Simulation summary

| compound | symmetry | system | method | remark | computed VBM–CBM gap [eV] | experimental value |
|---|---|---|---|---|---|---|
| GeSi₉ | I4̄, no. 82 | - | PBEsol | - | 0.45 | - |
| NbWS₃Se | - | two-dimensional structure | GFN1-xTB (tight binding) | - | 0.00 | - |
| LuNbO4 | P-4m2 | - | GW (G0W0@PBE) | doubtful: the step to a band edge, which was taken from another method's bands, may not hold here | 1.19 | - |
| SnSi₃ | P3m1, no. 156 | - | mBJ+SOC | - | 0.43 | - |
| Ge₂Sc₂Se₅ | P3̄m1, no. 164 | with the lattice vectors of Ge₂Ga₂Se₅ | HSE06 | - | 1.13 | - |
| tungsten disulfide | P6₃/mmc, no. 194 | +2.4% equibiaxial strain in (0001) | GW (G0W0@LDA) | - | 1.23 | unstrained WS2 (layer-type, P63/mmc): band gap 1.35 eV |
| PbSi₃C₃Sn | Cm, no. 8 | - | rSCAN | - | 0.00 | - |
| zinc chloride | R3̄m, no. 166 | - | rev-vdW-DF2 | - | 4.03 | - |
| BiMn₂SrO₆ | I4mm, no. 107 | spin-unpolarized | PBEsol | - | 0.00 | - |
| cubic perovskite barium germanate | - | at 4 GPa | HSE06 | - | 0.65 | - |
| sinoite (disilicon dinitride oxide) | - | - | HSE06@PBE | - | 6.40 | - |
| GeSSe | Cc, no. 9 | -1% uniaxial deformation along [001] | r2SCAN | - | 2.32 | - |
| TaInCl₈ | P2, no. 3 | with the lattice vectors of LuTaCl₈ | HSE03 | - | 3.12 | - |
| NbZrO₄ | P2₁/m, no. 11 | at 6 GPa | r2SCAN | - | 0.00 | - |
| TiMg₂GeO₆ | R3, no. 146 | - | PBEsol0 | - | 5.74 | - |
| Cu2ZnSnSe4 | I-42m | -2.4% biaxial strain in the (110) plane | HSE03 | - | 0.33 | unstrained Cu2ZnSnSe4 (I-4): band gap 1.0 eV |